First-principles data

* Ba₂TlNbO₆ in R-3, rhombohedral, neutral vacant Nb site, 40-atom cell: hybrid DFT (HSE06) calculated maximum bandgap in the neighbourhood of the Fermi energy 2.627 eV, calculated HOMO-LUMO gap 0.000 eV
* Cd₃Hg₄STe₆ in P1, triclinic, Zn incorporated on the Hg sublattice (site 2 of 4), 1 in 8: DFT (r2SCAN) calculated maximum bandgap in the neighbourhood of the Fermi energy 0.287 eV, calculated HOMO-LUMO gap 0.287 eV
* Mg₃Nb₂O₇F in Cm, monoclinic, far pair: hybrid DFT (HSE06) calculated maximum bandgap in the neighbourhood of the Fermi energy 3.115 eV, calculated HOMO-LUMO gap 2.276 eV, total magnetic moment per cell 2 μB, largest atomic spin magnetic moment 0.707 μB
* CaGa₂As₂O₇ in R32, rhombohedral, neutral vacant As site, 36-atom cell: DD-r2SCANH calculated maximum bandgap in the neighbourhood of the Fermi energy 2.561 eV, calculated HOMO-LUMO gap 1.994 eV, total magnetic moment per cell 3 μB, largest atomic spin magnetic moment 0.717 μB
* wolframite nickel tungsten oxide, Al incorporated on the W sublattice, 12.5% Al: r2SCAN+rVV10 (remark: not the ground state) calculated maximum bandgap in the neighbourhood of the Fermi energy 0.948 eV, calculated HOMO-LUMO gap 0.000 eV; vs measured: undoped NiWO4 (wolframite, P2/c): band gap = 2.97 eV
* Ba3SiO5 in I4/mcm, Cs substituting for Ba (8-fold site), 1 in 12: hybrid DFT (HSE06) calculated maximum bandgap in the neighbourhood of the Fermi energy 3.994 eV, calculated HOMO-LUMO gap 0.122 eV, total magnetic moment per cell 1 μB, largest atomic spin magnetic moment 0.395 μB
* CdZn₃SeTe₃ in R3m, rhombohedral, I incorporated on the Te sublattice (site 3 of 3), 1 in 12: r2SCAN-L calculated maximum bandgap in the neighbourhood of the Fermi energy 1.234 eV, calculated HOMO-LUMO gap 0.000 eV
* RbCl₃ in R-3m, rhombohedral: PBE0 calculated maximum bandgap in the neighbourhood of the Fermi energy 4.811 eV, calculated HOMO-LUMO gap 4.811 eV, elastic tensor component C11 9.93 GPa, elastic tensor component C12 6.67 GPa, elastic tensor component C13 7.26 GPa, elastic tensor component C33 15.75 GPa
* NaICl₂ in R-3m, rhombohedral, neutral I on the Na site, 28-atom cell: hybrid DFT (HSE06) calculated maximum bandgap in the neighbourhood of the Fermi energy 1.572 eV, calculated HOMO-LUMO gap 0.749 eV, total magnetic moment per cell 2 μB, largest atomic spin magnetic moment 1.021 μB
* triclinic disilver dimolybdate, W incorporated on the Mo sublattice (4-fold site), 1 in 8: r2SCANh (remark: doubtful: the cell isn't fully relaxed) calculated maximum bandgap in the neighbourhood of the Fermi energy 2.762 eV, calculated HOMO-LUMO gap 2.762 eV; vs measured: undoped Ag2Mo2O7 (P-1): band gap = 2.63 eV (diffuse reflectance)
* LaScGeO5 in C2/c, Ba substituting for La, 1 in 4: DD-r2SCANH (remark: doubtful) calculated maximum bandgap in the neighbourhood of the Fermi energy 4.068 eV
* cubic perovskite barium zirconium oxide, Ti incorporated on the Zr sublattice, 1 in 8: DFT (r2SCAN) calculated maximum bandgap in the neighbourhood of the Fermi energy 3.156 eV, calculated HOMO-LUMO gap 3.156 eV; vs measured: undoped BaZrO3 (cubic perovskite, Pm-3m): band gap = 4.8 eV (powder, UV-visible spectroscopy)